Calculated properties

r²SCAN predicts that orthorhombic Bi2SiO5 (space group Cmc21) (-1.5% biaxial strain in the (100) plane) has a longest Si bond length in the first coordination shell of 1.658 Å and an εzz (z normal to the (100) plane) of 1.109 %. GGA-PBEsol gives SrBaNI (space group P-6m2) a formation energy of -1.23 eV/atom. HSE06+D3(BJ) predicts that ZrCl3Br (space group Pmn21) (remark: without LO-TO splitting) has a maximum zone-center phonon frequency (no LO-TO splitting) of 424 1/cm. GGA-PBEsol gives ordered Ca2Zn0.5Cd0.5As2 (space group Cm) (remark: doubtful) an electron effective mass of 0.13 m0. GGA-PBEsol gives YSc2S3 (space group P-3m1) an elastic stiffness constant C33 of 148.3 GPa, an elastic stiffness constant C44 of 90.94 GPa, a directionally averaged bare plasma frequency of 6.265 eV, an intraband plasma energy for polarisation parallel to the basal plane of 6.157 eV, a c-axis Drude plasma frequency of 6.476 eV and a bulk resistivity × MFP, directional mean of 9.788 10⁻¹⁶ Ω m². GAM gives TaGe2 (space group Fddd) (remark: doubtful: it relaxed to a cell whose proportions differ from the given one's by over 8%) a mean atomic volume of 15.6 Å^3/atom. In the lab, TaGe2 (P6222) shows a volume of 15.79 Å³/atom (diffraction). PBEsol+D3(BJ) gives Ag2CdGeS4 (space group I-42m) (-1% uniaxial strain along [100]) a strain energy Es of 0.132 meV/atom and a σ (uniaxial, tension positive) of -0.193 GPa. r²SCAN predicts that ordered In0.5Al0.5As0.5P0.5 (space group P-4m2) (remark: without LO-TO splitting) has a maximum zone-center phonon frequency (no LO-TO splitting) of 410 1/cm.